According to vdW-DF2, calcium titanium chloride (CaTiCl5) [C2/c] has a net moment of 0.14 μB/atom.
At the r2SCAN level, Cr2Cu2SbS6 [C2/m] (spins up-up-down) shows a net moment of 0.13 μB/atom.
According to LDA, intermetallic Ir3Co [Imm2] (uud spin arrangement) has a net moment of 0.14 μB/atom.
According to HISS, vanadium gallium sulfide (V2GaS4) [I41/amd] (+2% uniaxial deformation along [110]) has a net moment of 0.14 μB/atom.
According to LDA, ScMnPb [P4/nmm] has a net moment of 0.70 μB/atom.
At the r2SCAN+rVV10 level, Ir2CoAl4 [P4/mmm] (on the lattice of Cu2CoAl4) shows a net moment of 0.07 μB/atom.
At the HSE06 level, barium neodymium manganese oxide (BaNdMn2O6) [P4/mmm] shows a net moment of 1.00 μB/atom.
Experiment gives Fe3GeTe2 (P63/mmc) a saturation moment per atom of 0.7391 μB (2 K, vibrating-sample magnetometry). At the r2SCAN+rVV10 level, FGT (Fe3GeTe2) [P63/mmc] shows a net moment of 1.16 μB/atom.